DFT results

Sc3Al2N5 [R-3m], +2% biaxial strain in the (11-20) plane, other dimensions held / DFT (PBE) / mean distance to the nearest neighbour: 2.185 Å / shortest distance from Sc to its first shell of neighbours: 2.243 Å / longest distance from Sc to its first shell of neighbours: 2.256 Å
LuGaO3 [P63/mmc], -2.4% uniaxial strain along [1-100] / MACE-MPA-0+D3(BJ) (machine-learned potential) / volume: 11.8 Å³/atom
cubic double perovskite Ba2YNbO6, +1.5% biaxial strain in the (001) plane, other dimensions held / HSE06@PBE / computed band gap: 4.78 eV; vs measured: unstrained Ba2YNbO6 (Fm-3m): band gap = 3.8 eV (powder, diffuse reflectance)
trigonal Sn3C2Ge [P3m1, #156], at 12 GPa / DFT (PBEsol) / volume: 17.2 Å³/atom
orthorhombic Ga2Al2P3As [Amm2, #38], +1.8% shear strain between [001] and [010] / GFN1-xTB (tight binding) / energy relative to the unstrained cell: 0.901 meV/atom / shear stress: 0.779 GPa
BiSb3Se3Te3, isolated sheet / r2SCAN meta-GGA / hole mass (harmonic mean over directions): 0.503 m_e
wurtzite SiC / DFT (PBEsol) / computed band gap: 2.12 eV; vs measured: band gap = 3.2 eV (2H)
monoclinic RhCo3 [P21/m, #11], -1.5% biaxial strain in the (100) plane / DFT-LDA / lattice constant a: 5.959 Å / lattice constant b: 2.490 Å / lattice constant c: 5.811 Å / density: 10.79 g/cm³ / mean distance to the nearest neighbour: 2.398 Å / shortest distance from Rh to its first shell of neighbours: 2.416 Å
β-SnSe [Cmcm, #63] / r2SCAN+rVV10 / lattice constant a: 4.247 Å / lattice constant b: 11.79 Å / lattice constant c: 4.227 Å / density: 6.202 g/cm³ / mean distance to the nearest neighbour: 2.703 Å / shortest distance from Sn to another atom: 2.703 Å; vs measured: SnSe (orthorhombic distorted rock salt, Pnma): density = 6.18 g/cm³ (300 K)
hexagonal Ga2AlN3 [P63mc, #186] / PBE0@PBE / computed smallest direct gap: 4.503 eV; vs measured: Ga2AlN3 (alloy, P63mc): band gap = 4.09 eV (film, photoluminescence peak)
hexagonal Si3Ge3N8 [P-6, #174] / DFT (PBEsol) (remark: doubtful) / hole mass (harmonic mean over directions): 3.980 m_e
InGa3Al2Sb6 [P3m1] / WC / volume: 30.3 Å³/atom